We ran PET-OMat-S (machine-learned potential) on hexagonal MnCN2 in No. 187 and found that its volume is 11.7 Å³/atom. When monoclinic Al5Sb2As3 in No. 8 is calculated with r²SCAN, the volume is 25.3 Å³/atom. We ran PBEsol on orthorhombic Sc6NiPd2Zn3 in No. 65 and found that its volume is 17.3 Å³/atom. When orthorhombic AlNbO4 in No. 30 is calculated with SevenNet-0 (machine-learned potential), the volume is 10.5 Å³/atom. We ran LDA on tetragonal CaMgIn in No. 129 and found that its volume is 26.2 Å³/atom. We ran LDA on tetragonal MnGa2Se4 in No. 82 (ε_biax = -2.4% in the (001) plane) and found that its volume is 22.7 Å³/atom. As measured, unstrained MnGa2Se4 (I-4) has a volume of 24.76 Å³/atom (diffraction). We ran BEEF-vdW on orthorhombic Ca8N2P2TeSe in No. 38 and found that its volume is 24.1 Å³/atom. When monoclinic SnSiGe3 in No. 12 is calculated with PBEsol, the volume is 24.3 Å³/atom. When La3YNi4 in Cm is calculated with r²SCAN, the volume is 22.0 Å³/atom. When tetragonal Cs2GeCl2Br2 in No. 139 is calculated with SevenNet-0 (machine-learned potential), the volume is 36.6 Å³/atom. We ran PBEsol on orthorhombic CaMg2PdPt in No. 63 and found that its volume is 20.3 Å³/atom. We ran optPBE-vdW on La2Ni2Zn in C2/m and found that its volume is 21.1 Å³/atom. When orthorhombic MgCuAl in No. 74 (at 15 GPa) is calculated with PBEsol, the volume is 13.6 Å³/atom. We ran N12 on monoclinic MgCdRh2Ge in No. 8 and found that its volume is 17.0 Å³/atom. We ran HSE06 on CaPtMnSi2 in I-4m2 and found that its volume is 17.6 Å³/atom. We ran PBEsol on monoclinic ScSbO4 in No. 14 and found that its volume is 11.9 Å³/atom. We ran r²SCAN on orthorhombic Nb2CN in No. 59 and found that its volume is 11.0 Å³/atom. When In3BP4 in Amm2 is calculated with PET-OMat-S (machine-learned potential), the volume is 22.3 Å³/atom. When Sc2GaAl2N5 in R-3m is calculated with r²SCAN, the volume is 9.7 Å³/atom. We ran PBEsol on cubic RbTcF6 in No. 225 (ε_biax = +2% in the (110) plane) and found that its volume is 25.8 Å³/atom. When orthorhombic TiGaSi in No. 63 (+0.8% uniaxial deformation along [010]) is calculated with HSE06, the volume is 14.9 Å³/atom. When trigonal ZrHf2S3Se3 in No. 156 is calculated with rVV10, the volume is 24.3 Å³/atom. We ran LDA on monoclinic Cu3AsTe2Se2 in No. 5 and found that its volume is 23.5 Å³/atom. We ran MACE-MPA-0 (machine-learned potential) on trigonal Li5In4 in No. 164 and found that its volume is 19.5 Å³/atom. When C40 TiSi2 is calculated with r²SCAN+rVV10, the volume is 13.9 Å³/atom. Experimentally, TiSi2 (Fddd) has a volume of 14.14 Å³/atom (diffraction). We ran r²SCAN+D3(BJ) on monoclinic Hf2VS2Se3Te in No. 8 and found that its volume is 23.6 Å³/atom. When orthorhombic TiSnO4 in No. 51 (superlattice, 2/2 stacking) is calculated with PET-OMAD-S (machine-learned potential), the volume is 12.6 Å³/atom. We ran LDA on hexagonal SiSn in No. 187 (at 1 GPa) and found that its volume is 25.8 Å³/atom. We ran PBEsol on cubic CuZnIn in No. 216 and found that its volume is 17.7 Å³/atom. We ran HSE06 on Ca4Zr3O10 in I4/mmm and found that its volume is 14.0 Å³/atom. When Si7Sn in I-42m is calculated with PET-OMat-S (machine-learned potential), the volume is 22.0 Å³/atom. We ran r²SCAN on FeRu3Ga12 in Amm2 and found that its volume is 17.0 Å³/atom.